Computed values

Calculations on Zn2PCl2 in C2/m with MS0 (remark: doubtful: the cell isn't fully relaxed) yield an atomic volume of 21 Å^3/atom.
With MACE-MPA-0 (machine-learned potential), we obtain for Zn₂GeSiSb₃As in P1, triclinic a Hill shear modulus of 19.71 GPa, a VRH Young's modulus of 52.38 GPa, a maximum phonon frequency at Γ (simulation cell) of 315.2 cm-1, a ΔH_mix relative to Zn₂GeSiAs₄ (I4̄) and Zn₂GeSiSb₄ (I4̄) of 11.71 meV atom⁻¹, a Hill-averaged Poisson ratio of 0.329 and a longitudinal acoustic velocity (polycrystalline average) of 3.888 km s⁻¹.
Calculations on Y2SiGe3 in C2221 with r2SCAN yield an E_form of -0.6 eV atom⁻¹.
With GFN1-xTB (tight binding), we obtain for 2H-WS2 in P63/mmc (remark: doubtful: it relaxed to a cell whose proportions differ from the given one's by over 8%) a lowest zone-center optical phonon frequency (negative if imaginary) of 23.52 cm-1.
With r2SCAN, we obtain for Ti₃MoRu₄ in P4/mmm, tetragonal an E_form of -0.6 eV atom⁻¹.
With HSE06, we obtain for SrCuF₄ in I4/mcm, tetragonal a calculated bandgap of 5.3 eV.
Calculations on Ta₂Cu in I4/mcm, tetragonal with PBEsol (remark: without LO-TO splitting) yield a highest phonon wavenumber at q = 0 (without LO–TO splitting) of 326 cm-1.
Calculations on SiP in P-3m1 (-0.5% biaxial strain in the (0001) plane) with LDA yield an atomic volume of 20 Å^3/atom. Experimentally, unstrained SiP (Cmc21) has a volume of 20.64 Å³/atom (293 K, diffraction).